crystal  space group  functional  enthalpy of formation [eV per atom]  experiment
rhombohedral Li5NCl2  R-3m, rhombohedral  optB86b-vdW  -1.25  -
orthorhombic BaNiGe  Pnma, orthorhombic  r²SCAN+rVV10  -0.55  -
orthorhombic Nd3Ag4Sn4  Immm, orthorhombic  DFT (r2SCAN)  -0.61  -
HfSiO4  I41/amd  DFT (r2SCAN)  -3.45  formation enthalpy = -2050.6 kJ/mol (hafnon (zircon structure), 298 K, drop solution calorimetry)
orthorhombic MoCoB  Pnma, orthorhombic  DFT (r2SCAN)  -0.38  -
orthorhombic Ca5Sb2Te2  Cmce, orthorhombic  hybrid DFT (HSE06)  -1.44  -
Y2PtGe  Amm2  DFT (r2SCAN)  -1.18  -
BaRh2Si9  C2/c  DFT (r2SCAN)  -0.39  -
HfMo2  P63/mmc  r²SCAN+rVV10  -0.14  HfMo2 (Fd-3m): formation enthalpy = -19.2 kJ/mol (powder, high-temperature direct synthesis calorimetry)
tetragonal Na2CdSiO4  I-42m, tetragonal  DFT (r2SCAN)  -2.19  -
Li2Co(CO3)2  P21/c  r²SCAN+U  -1.74  -
orthorhombic Na2NiO2  Cmc21, orthorhombic  HSE06+D3  -1.47  -
K2NaAlP2  Ibam  DFT (r2SCAN)  -0.71  -
trigonal Au2InGaO4  P-3m1, trigonal  hybrid DFT (HSE06)  -1.05  -
tetragonal MgMnSe2  P-4m2, tetragonal  DFT (r2SCAN)  -1.20  -
KSn  I41/acd  DFT (r2SCAN)  -0.37  -
cubic PdCu7  Fm-3m, cubic  DFT (r2SCAN)  -0.04  -
M'-type thulium tantalate  -  r²SCAN+rVV10  -3.67  -
CeGaSbO6  P312  DFT (r2SCAN)  -2.39  -
ScCrO3  R3c  DFT (r2SCAN)  -3.11  -
trigonal NdPa2O6  P-3m1, trigonal  hybrid DFT (HSE06)  -3.79  -
monoclinic Cu3NiO(PO4)2  P21/c, monoclinic  r²SCAN+U  -1.71  -
Co2MnAl  Fm-3m  DFT (r2SCAN)  -0.36  Co2MnAl (alloy, Pm-3m): formation enthalpy = -110.4 kJ/mol (298 K, high-temperature direct synthesis calorimetry)
orthorhombic YAlS3  Ama2, orthorhombic  DFT (r2SCAN)  -1.80  -